Computed values

At the PBE level, an atomically thin sheet of Sn$_2$GeTe$_5$Se shows a formation energy of -0.04 eV atom⁻¹.
According to PBE+D3, a sheet of GaAlO3 in R3m (1 layer) (remark: doubtful: it includes the strain energy of another functional's geometry) has a formation energy of -2.27 eV atom⁻¹.
At the rev-vdW-DF2 level, MnPSe$_3$ in #12 shows a formation energy of -0.20 eV atom⁻¹.
At the PBEsol level, Si2GeN4 in Imma shows a formation energy of -0.77 eV atom⁻¹.
According to rev-vdW-DF2, WGeSi in #107 (remark: doubtful: it includes the strain energy of another functional's geometry) has a formation energy of 0.00 eV atom⁻¹.
According to PET-MAD-S 1.6 (machine-learned potential), TlIn in R-3m has a formation energy of 0.01 eV atom⁻¹.
According to MACE-MPA-0 (machine-learned potential), AgCu in #12 has a formation energy of 0.09 eV atom⁻¹.
According to SCAN, MgCd$_2$HgTe$_4$ in #8 (remark: doubtful: it includes the strain energy of another functional's geometry) has a formation energy of -0.53 eV atom⁻¹.
According to PET-OMat-S (machine-learned potential), Ta4Nb2CN5 in Pm has a formation energy of -1.02 eV atom⁻¹.
According to SCAN, SnSi$_5$ in #156 (remark: doubtful: it includes the strain energy of another functional's geometry) has a formation energy of 0.12 eV atom⁻¹.
At the PBE+D3(BJ) level, Pd$_5$AlI$_2$ in #139 shows a formation energy of -0.50 eV atom⁻¹.
At the LDA level, AgAu$_3$ in #164 shows a formation energy of -0.02 eV atom⁻¹.
At the PET-MAD-S 1.6+D3(BJ) (machine-learned potential) level, In2Ga3AlAsP5 in P1 shows a formation energy of -0.47 eV atom⁻¹.
At the PBE level, TaSiC$_2$ in #160 (remark: doubtful: it includes the strain energy of another functional's geometry) shows a formation energy of 0.05 eV atom⁻¹.
At the PBEsol level, Si$_2$CGe in #115 shows a formation energy of 0.26 eV atom⁻¹.
At the MACE-MPA-0 (machine-learned potential) level, GaAlNAs in R3m shows a formation energy of -0.34 eV atom⁻¹.
According to PBEsol, an atomically thin sheet of TaW$_2$S$_6$ has a formation energy of -0.96 eV atom⁻¹.
At the PW91 level, Lu$_2$Si$_4$TaNbO$_{16}$ in #115 (remark: doubtful: it includes the strain energy of another functional's geometry) shows a formation energy of -2.90 eV atom⁻¹.
At the PBEsol level, Hf$_3$ZrSi$_4$C$_8$ in #8 shows a formation energy of -0.07 eV atom⁻¹.
At the r2SCAN+D3(BJ) level, Ti$_2$Te$_2$P in #166 shows a formation energy of -1.05 eV atom⁻¹.
According to SevenNet-l3i5 (machine-learned potential), ordered SnSe$_{1.25}$S$_{0.75}$ in #8 has a formation energy of -0.34 eV atom⁻¹.
According to PET-OMAD-S+D3(BJ) (machine-learned potential), ZnSiN$_2$ in #160 has a formation energy of -0.69 eV atom⁻¹.
According to RPBE, HfTiNbN$_3$ in #107 (remark: doubtful: it includes the strain energy of another functional's geometry) has a formation energy of -1.47 eV atom⁻¹.
According to PBE, ordered Sb$_2$Se$_{0.5}$Te$_{2.5}$ in #12 has a formation energy of -0.15 eV atom⁻¹.
According to AM05, YThNi$_4$B$_4$C$_2$ in #65 (remark: doubtful: it includes the strain energy of another functional's geometry) has a formation energy of -0.52 eV atom⁻¹.
At the revPBE level, C49 TiSi$_2$ (remark: doubtful: it includes the strain energy of another functional's geometry) shows a formation energy of -0.53 eV atom⁻¹. Experiment gives TiSi2 (Fddd) a formation enthalpy of -170.9 kJ/mol (powder, high-temperature calorimetry).
At the PBE+D3(BJ) level, ordered CdS$_{0.5}$Se$_{0.5}$ in #156 (remark: doubtful: it includes the strain energy of another functional's geometry) shows a formation energy of -0.60 eV atom⁻¹.
According to MACE-MPA-0 (machine-learned potential), Sn$_3$SeTe$_2$ in #164 has a formation energy of -0.35 eV atom⁻¹.
At the PBE+D3(BJ) level, an atomically thin sheet of MgSn$_3$O$_4$ in #8 (1L nanosheet) shows a formation energy of -1.39 eV atom⁻¹.
According to PBE+D3(BJ), ZrSnSe$_4$ in #10 has a formation energy of -0.80 eV atom⁻¹.
At the PBE level, Cd$_2$P$_2$O$_7$ in #12 shows a formation energy of -1.91 eV atom⁻¹.
According to PET-OMat-S (machine-learned potential), Pb5S3Se2 in R-3m has a formation energy of -0.56 eV atom⁻¹.